DFT results

At the r²SCAN+U level, perovskite calcium titanium oxide in #62 shows a magnetic moment of 0.00 μB per atom. At the r2SCAN level, Pt4Ag5 in #139 shows an incompressibility of 159 GPa. According to r2SCAN, Mn9Co8NiAl18 in #12 has an E_f of -0.42 eV/atom. According to r²SCAN+rVV10, RbCu3S2 in #164 has an average volume per atom of 23.9 Å³/atom. At the r²SCAN+rVV10 level, aurous cyanide in #183 shows an E_f of 0.38 eV/atom. According to r2SCAN, Bi7GaV24O72 in C2 has a theoretical density of 4.19 g/cm3, an energy above the convex hull of competing phases of 51 meV/atom and an E_coh per atom of 5.50 eV/atom. According to r²SCAN, without spin-orbit coupling, over all directions, AgCu2AsS4 in #121 has an electron band mass of 0.17 m_0. At the r2SCAN level, Ti6ZnSn in Pm-3 shows a theoretical density of 5.73 g/cm3, an energy above the convex hull of competing phases of 35 meV/atom, an E_coh per atom of 4.31 eV/atom and a N(EF) of 1.06 per eV per atom. At the HSE06 level, N4S4O2 in #14 shows a calculated smallest valence-to-conduction band separation at the same k-point of 2.45 eV. At the HSE06 level, CdAsP in #24 shows a calculated smallest valence-to-conduction band separation at the same k-point of 1.79 eV and a calculated fundamental gap including spin–orbit effects of 1.17 eV. According to r2SCAN, Y2Sc2Ge2O in #139 (no spin) has a theoretical density of 5.15 g/cm3, an E_coh per atom of 5.47 eV/atom and a N(EF) of 1.171 per eV per atom. According to r2SCAN, HP-LaPtSn has an average volume per atom of 23.9 Å³/atom. As measured, LaPtSn (Pnma) has a volume of 23.63 Å³/atom (diffraction).